Calculated properties

According to r²SCAN+SOC, orthorhombic ordered PtGe₀.₅Si₀.₅ (Pmc2₁, No. 26) (remark: doubtful: it includes the strain energy of another functional's geometry) has a ΔHf of -0.53 eV atom⁻¹.

According to PBEsol, rhombohedral KNbO₃ (remark: doubtful: it includes the strain energy of another functional's geometry) has a ΔHf of -2.52 eV atom⁻¹. In the lab, KNbO3 (orthorhombic perovskite, Amm2) shows a formation enthalpy of -1336 kJ/mol (powder, 298 K, oxide melt solution calorimetry with thermochemical cycle).

According to r2SCAN, cubic FeAg₃ (Pm3̄m, No. 221) (remark: not the ground state; doubtful: it includes the strain energy of another functional's geometry) has a ΔHf of 0.38 eV atom⁻¹.

At the PET-OMat-S (machine-learned potential) level, hexagonal TiRe₂ (P6₃/mmc, No. 194) shows a ΔHf of -0.22 eV atom⁻¹.

At the WC level, monoclinic InGa₂Al₂As₄P (Cm, No. 8) (remark: doubtful: it includes the strain energy of another functional's geometry) shows a ΔHf of -0.37 eV atom⁻¹.

According to PBE, monoclinic ordered Sn₀.₂₅Si₀.₂₅Ge₀.₅ (C2/m, No. 12) has a ΔHf of 0.07 eV atom⁻¹.

According to PBEsol, ZrCd2 (I4/mmm) has a ΔHf of -0.15 eV atom⁻¹.

According to RPBE, monoclinic SnPbSi₄Ge₆ (C2, No. 5) (remark: doubtful: it includes the strain energy of another functional's geometry) has a ΔHf of 0.12 eV atom⁻¹.

At the PBEsol level, tetragonal BaSrAg₄O₄ (I4̄m2, No. 119) shows a ΔHf of -1.14 eV atom⁻¹.

According to MACE-MPA-0 (machine-learned potential), AgTe2Se (I4/mmm) has a ΔHf of -0.05 eV atom⁻¹.

At the PBEsol level, tetragonal Sn₃PbSeS₃ (P4/mmm, No. 123) shows a ΔHf of -0.46 eV atom⁻¹.

According to PBEsol, cubic Co₄AlSiO₈ (F4̄3m, No. 216) has a ΔHf of -1.61 eV atom⁻¹.

According to PET-MAD-S 1.6 (machine-learned potential), tetragonal NaGaTe₂ (I4/mcm, No. 140) has a ΔHf of -0.74 eV atom⁻¹.

According to SevenNet-l3i5 (machine-learned potential), rhombohedral RbK₃Se₂Br₆Cl₆ (R3m, No. 160) (remark: doubtful: it includes the strain energy of another functional's geometry) has a ΔHf of -1.05 eV atom⁻¹.

According to PBE, monoclinic HfTi₂ (C2/m, No. 12) has a ΔHf of 0.03 eV atom⁻¹.

At the PBE level, orthorhombic ordered W₀.₅Mo₀.₅Te₂ (Pmn2₁, No. 31) (remark: doubtful: it includes the strain energy of another functional's geometry) shows a ΔHf of -0.11 eV atom⁻¹.